Simulation summary

Task: estimate the DFT-PBEsol result for tetragonal CuNaSe in P4/nmm (ε = +2% along [110], all other strain components zero).
Answer: calculated band gap 0.00 eV

Q: What does DFT-r2SCAN give for a 2D form of tungsten diselenide?
A: The mean electron mass is 0.32 electron masses.

Task: estimate the vdW-DF-cx result for monoclinic YLiO2 ((001) in-plane biaxial strain of +2.4%, no out-of-plane cell relaxation).
Answer: mean electron mass 0.47 electron masses

Q: What does MACE-MPA-0+D3(BJ) (machine-learned potential) give for half-Heusler zirconium nickel tin?
A: The longitudinal speed of sound in a polycrystal is 5.570 km/s, the transverse speed of sound in a polycrystal is 2.995 km/s and the elastic Debye temperature is 374.5 K.
Experimentally, it has a Debye temperature of 398 K (from elastic constants, speeds of sound).